{"formula": "triclinic Al4In4As5PSb2", "sg": "P1", "xc": "r²SCAN", "m_h* (harmonic average over directions) [m_e]": 0.175, "energy of mixing ΔE_mix (reference states: In2Al2P3Sb and In2Al2As3Sb, both in space group Cm) [meV/atom]": 1.127}
{"formula": "(110) triclinic CuGd3O6 surface", "sg": "P-1", "case": "8.8 Å thick film", "xc": "r²SCAN", "remark": "doubtful: the cells may differ in a second way, such as a distortion that only some of them made, so their differences needn't come from the stated change", "electron affinity (EA) [eV]": 4.93}
{"formula": "orthorhombic Sc2Se2Te", "sg": "Immm", "xc": "MACE-MPA-0 (machine-learned potential)", "bulk modulus K [GPa]": 36}
{"formula": "orthorhombic AgPtMo5Nb", "sg": "Pmm2", "case": "neutral molybdenum-on-niobium antisite, simulation box of 32 atoms", "xc": "r²SCAN", "electronic density of states near the Fermi level (within about 0.4 eV) [states/eV per atom]": 0.943}
{"formula": "Ga3ZnY", "case": "thin (100)-oriented layer, roughly 8 angstroms thick", "xc": "HSEsol", "work function φ [eV]": 4.31}
{"formula": "(110) tetragonal InAu5Ca4 surface", "sg": "P4/mmm", "case": "10.1 Å thick film", "xc": "PBEsol", "remark": "doubtful", "electronic density of states near the Fermi level (within about 0.2 eV) [states/eV per atom]": 0.643}
{"formula": "2H-WS2", "sg": "P63/mmc", "case": "Zr substituting for W, 1 in 8", "lab value": "undoped WS2 (P63/mmc): band gap = 1.35 eV (indirect, bulk)", "xc": "HSE06+D3(BJ)", "remark": "doubtful: the moment doesn't fit the electron count, so bands are partly filled on this k-mesh", "calculated width of the largest electronic gap close to E_F [eV]": 0.475, "calculated E_LUMO − E_HOMO [eV]": 0.000, "net spin magnetic moment per cell [μ_B]": 1.5, "maximum local spin moment [μ_B]": 0.233}
{"formula": "rhombohedral Rh3S8", "sg": "R-3", "case": "neutral sulfur vacancy (3-fold site), simulation box of 33 atoms", "xc": "r²SCAN", "electronic density of states near the Fermi level (within about 0.4 eV) [states/eV per atom]": 0.290}
{"formula": "Ta3W2Mo", "sg": "Cmmm", "case": "neutral W vacancy (site 3 of 3), 36-atom cell", "xc": "LDA", "electronic density of states near the Fermi level (within about 0.4 eV) [states/eV per atom]": 0.774}
{"formula": "VMn2Ga", "sg": "Fm-3m", "lab value": "saturation moment per atom = 0.47 μB (L21, at 4.2 or 5 K)", "xc": "LDA", "remark": "doubtful", "net spin moment [Bohr magnetons per atom]": 0.50}
{"formula": "(100) tetragonal NbTl2CsTe4 surface", "sg": "I-42m", "case": "20.5 Å thick film", "xc": "r²SCAN", "valence band maximum below the vacuum level [eV]": 5.33}
{"formula": "spinel Ti2MgO4", "case": "manganese substitutional on titanium, 6.25% Mn-doped", "xc": "vdW-DF2", "remark": "doubtful: the cells may differ in a second way, such as a distortion that only some of them made, so their differences needn't come from the stated change", "electronic density of states near the Fermi level (within about 0.4 eV) [states/eV per atom]": 0.525, "near-E_F spin polarization [%]": 16.80}
{"formula": "SrAu4ZnIn", "sg": "I-4m2", "case": "(100) surface, 7.1 Å film", "xc": "r²SCAN", "surface energy σ [J/m²]": 0.78}
{"formula": "(100) monoclinic BaSF surface", "sg": "C2/m", "case": "11.7 Å thick film", "lab value": "bulk BaSF (C2/m): band gap = 2.7 eV (optical reflectance)", "xc": "HSE12s", "calculated minimum direct band gap [eV]": 2.923}
{"formula": "monoclinic Cu3PSSe3", "sg": "Cm", "case": "tellurium substitutional on selenium (site 1 of 2), 1-in-12 replacement", "xc": "r²SCAN", "ΔE_sub [eV]": 0.52}
{"formula": "rhombohedral GaInSb2", "sg": "R3m", "case": "neutral indium-on-gallium antisite (site 1 of 2), simulation box of 32 atoms", "xc": "LDA", "electronic density of states near the Fermi level (within about 0.4 eV) [states/eV per atom]": 0.074}
{"formula": "monoclinic In7P6Sb", "sg": "Cm", "case": "magnesium substitutional on indium (site 5 of 7), 1-in-21 replacement", "xc": "HSE06", "ΔE_sub [eV]": -0.29}
{"formula": "(11-20) hexagonal NiBaO3 surface", "sg": "P6_3mc", "case": "11.2 Å thick film", "xc": "HSE06", "valence band maximum below the vacuum level [eV]": 6.41}
{"formula": "(110) tetragonal Pt5TiMg4 surface", "sg": "P4/mmm", "case": "4.1 Å thick film", "xc": "r2SCAN+SOC", "work function φ [eV]": 4.13}
{"formula": "TlSbO3", "sg": "R-3", "case": "F substituting for O, 1 in 18", "xc": "r2SCANh", "calculated E_LUMO − E_HOMO [eV]": 1.591, "net spin magnetic moment per cell [μ_B]": 1, "maximum local spin moment [μ_B]": 0.153}
{"formula": "(010) orthorhombic PdMn2Sc3Ge3 surface", "sg": "Amm2", "case": "11.3 Å thick film", "xc": "HSE03", "remark": "not the ground state; doubtful: it includes the strain energy of another functional's geometry", "surface energy σ [J/m²]": 1.64}
{"formula": "rhombohedral SrBa3LiB3N6", "sg": "R-3m", "xc": "AK13", "m_h* (harmonic average over directions) [m_e]": 0.939}
{"formula": "triclinic K2SeSO8", "sg": "P1", "xc": "r²SCAN", "bulk modulus K [GPa]": 20}
{"formula": "triclinic GaAlNi8V2", "sg": "P-1", "xc": "PBEsol", "remark": "doubtful: it relaxed to a cell whose proportions differ from the given one's by over 8%", "formation energy per atom [eV atom⁻¹]": -0.31}
{"formula": "(010) orthorhombic WTiB2 surface", "sg": "Pmc2_1", "case": "4.5 Å thick film", "xc": "r²SCAN", "calculated bandgap [eV]": 0.00}
{"formula": "monoclinic Ca5SrO6", "sg": "C2/m", "case": "sodium substitutional on calcium (site 1 of 3), 1-in-15 replacement", "xc": "r2SCAN+D4", "remark": "doubtful: the moment doesn't fit the electron count, so bands are partly filled on this k-mesh", "calculated width of the largest electronic gap close to E_F [eV]": 4.264, "calculated E_LUMO − E_HOMO [eV]": 0.000}
{"formula": "(100) triclinic MnTlLi2Br6 surface", "sg": "P-1", "case": "10.4 Å thick film", "xc": "LDA", "remark": "doubtful: the cells may differ in a second way, such as a distortion that only some of them made, so their differences needn't come from the stated change", "valence band maximum below the vacuum level [eV]": 6.15}
{"formula": "trigonal TaHfSe3Te", "sg": "P3m1", "xc": "r²SCAN", "electronic density of states near the Fermi level (within about 0.4 eV) [states/eV per atom]": 0.354}
{"formula": "monoclinic Ta7GeCo4", "sg": "Cm", "case": "intermediate pair", "xc": "r²SCAN", "remark": "doubtful: the average over energy may be far from the value at the Fermi level itself, and can even change the other way", "electronic density of states near the Fermi level (within about 0.4 eV) [states/eV per atom]": 0.841}
{"formula": "ThNI", "case": "bromine substitutional on iodine in a sheet, 12.5% Br-doped", "xc": "HSE06", "electron affinity (EA) [eV]": 2.70}
{"formula": "CaZn3Ga", "sg": "I4mm", "case": "(100) surface, 8.3 Å film", "xc": "HISS", "electronic density of states near the Fermi level (within about 0.2 eV) [states/eV per atom]": 0.290}
{"formula": "tetragonal PdHf4", "sg": "I4/mmm", "case": "niobium substitutional on hafnium (13-fold site), 1-in-20 replacement", "xc": "SOGGA", "electronic density of states near the Fermi level (within about 0.4 eV) [states/eV per atom]": 1.002}